DFT results

formula, symmetry, system, functional, atomic volume [Å³ per atom], experiment
TaRh₂CuAl₈, Cmmm, -, MACE-MPA-0 (machine-learned potential), 18, -
MnZn, Pm3̄m, -, DFT (PBEsol), 13, volume = 14.47 Å³/atom (diffraction)
B2 iron monoaluminide, -, "(001) biaxial strain, ε = +1.6%", DFT (LDA), 11, unstrained FeAl (Pm-3m): volume = 12.32 Å³/atom (diffraction)
Ag₂TiWO₆, R3, 6 GPa, SevenNet-0+D3(BJ) (machine-learned potential), 12, -
B3 zinc oxide, -, -, MACE-MPA-0 (machine-learned potential), 12, "ZnO (P63mc): volume = 11.90 Å³/atom (293 K, diffraction)"
BaGa₂As₂, P2₁/c, -, PET-OMat-S (machine-learned potential), 27, "volume = 25.62 Å³/atom (200 K, diffraction)"
krutaite (copper diselenide), -, -, MACE-MPA-0 (machine-learned potential), 20, CuSe2 (Pnnm): volume = 20.40 Å³/atom (diffraction)
In2GaS4, P3m1, -, DFT (LDA), 23, -